Calculated properties

| formula | space group | method | remark | result | experimental value |
|---|---|---|---|---|---|
| silicon carbide (100) [F-43m] with a face-centered cubic platinum(100) overlayer | - | r²SCAN+rVV10 with HSE06 band edges | this method failed a lab check: a barrier's change between two metals on one substrate | electron Schottky barrier 0.576 eV; hole Schottky barrier 1.65 eV | Pt on SiC (4H): Schottky barrier for electrons = 1.39 eV ((0001) face, sputtered at 200 C, I-V) |
| B2 NdZn(100) on top of B1 magnesium oxide (100) | - | r²SCAN+rVV10 | - | shortest nearest-neighbour distance across the interface 2.03 Å; interfacial dipole 1.75 eV | - |
| rhombohedral ferric oxide (0001) on top of cubic indium phosphide (111)B | - | r²SCAN+rVV10 | - | separation work 1.67 J/m2; shortest nearest-neighbour distance across the interface 2.08 Å; interfacial dipole -1.19 eV | - |
| β-Mg2Si(111) on top of hexagonal tungsten diselenide (0001) | - | r²SCAN+rVV10 | - | separation work 0.431 J/m2; shortest nearest-neighbour distance across the interface 2.81 Å; interfacial dipole -0.887 eV | - |
| bilayer SiAs2 | - | r²SCAN+rVV10 | this method failed a lab check: normal stiffness | interfacial normal stiffness 46.6 GPa/nm | - |
| 1L-hafnium disulfide/1L-molybdenum sulfide selenide | - | r²SCAN+rVV10 with HSE06 band edges | - | Ec(HfS2) - Ec(MoSeS) -0.505 eV | - |
| Fm-3m Cu(111) on P-3m1 SrMg2Sb2(0001), fit 2 | - | r²SCAN+rVV10 | - | shortest nearest-neighbour distance across the interface 2.46 Å; interfacial dipole 1.60 eV | - |
| C-type lutetium oxide (110) on top of orthorhombic gadolinium aluminate (100) | - | r²SCAN+rVV10 | - | separation work 2.03 J/m2; shortest nearest-neighbour distance across the interface 2.12 Å; interfacial dipole -1.01 eV | - |
| film of t-HfO2(001) on cubic zinc gallate (100) | - | r²SCAN+rVV10 with HSE06 band edges | - | Ev(HfO2) - Ev(ZnGa2O4) 0.0406 eV; Ec(HfO2) - Ec(ZnGa2O4) 1.93 eV | - |
| orthorhombic V3B4(001) on top of tetragonal zinc tin arsenide (100) | - | r²SCAN+rVV10 | - | shortest nearest-neighbour distance across the interface 2.28 Å; interfacial dipole 0.244 eV | - |
| TaY/amorphous hafnium oxide | - | r²SCAN with HSE06 band edges | a learned potential made the glass; doubtful | hole Schottky barrier 4.56 eV | - |
| monoclinic Nb2Se(100) on top of fcc copper(100), fit 3 | - | r²SCAN+rVV10 | - | separation work 2.33 J/m2; shortest nearest-neighbour distance across the interface 2.38 Å; Φ(Nb2Se) − Φ(Cu) -0.603 eV | - |
| film of cubic zinc sulfide (110) on rhombohedral lanthanum aluminate (10-14) | - | r²SCAN+rVV10 with HSE06 band edges | - | Ev(ZnS) - Ev(LaAlO3) 1.94 eV; Ec(ZnS) - Ec(LaAlO3) 0.103 eV | - |
| (11-22) Mn5Ge3 surface | P6_3/mcm, No. 193 | r2SCAN meta-GGA | - | surface energy γ 1.20 J/m2 | - |
| hexagonal thulium(10-10) on top of rhombohedral LaCuO2(01-12) | - | r²SCAN+rVV10 | this method failed a lab check: work of separation | separation work 2.44 J/m2 | - |
| junction between La0.5Bi0.5ScO3 and La0.5Y0.5ScO3, strained to KNbO3 (001) | - | a dielectric-dependent hybrid with spin–orbit coupling | - | Ev(La0.5Bi0.5ScO3) - Ev(La0.5Y0.5ScO3) 0.845 eV; calculated band gap of La0.5Bi0.5ScO3 3.82 eV; calculated band gap of La0.5Y0.5ScO3 6.31 eV | - |
| AuTl2 | I4/mcm, No. 140 | r2SCAN meta-GGA | - | cell volume per atom 25.6 Å³ per atom | volume = 24.60 Å³/atom (diffraction) |
| γ-Li3PO4(100) with a hexagonal technetium(0001) overlayer | - | r²SCAN+rVV10 with HSE06 band edges | this method failed a lab check: a barrier's change between two metals on one substrate | electron Schottky barrier 3.58 eV; hole Schottky barrier 4.38 eV | - |
| Hf4CN2 | C2/m, No. 12 | r2SCAN meta-GGA | - | bulk modulus K 220 GPa | - |
| cubic strontium chloride (111) on top of cubic zinc telluride (110) | - | r²SCAN+rVV10 | - | separation work 0.273 J/m2; shortest nearest-neighbour distance across the interface 2.47 Å; interfacial dipole -0.198 eV | - |
| chalcopyrite magnesium germanium phosphide (001) on top of hexagonal potassium phosphide (10-11), fit 2 | - | r²SCAN+rVV10 | - | separation work 1.24 J/m2; shortest nearest-neighbour distance across the interface 2.16 Å; interfacial dipole 3.06 eV | - |
| P-31m Ta2N(0001) on Fm-3m Rh(111) | - | r²SCAN+rVV10 | - | separation work 6.60 J/m2; shortest nearest-neighbour distance across the interface 2.42 Å; Φ(Ta2N) − Φ(Rh) -0.343 eV | - |
| Pnma SnS(100) on P-3m1 AgScSe2(10-10) | - | r²SCAN+rVV10 | - | separation work 0.379 J/m2; shortest nearest-neighbour distance across the interface 2.84 Å; interfacial dipole -0.756 eV | - |
| cubic niobium-tin(100) on top of cubic hafnium nitride (100) | - | r²SCAN+rVV10 | - | separation work 3.03 J/m2; shortest nearest-neighbour distance across the interface 2.22 Å; Φ(Nb3Sn) − Φ(HfN) 1.36 eV | - |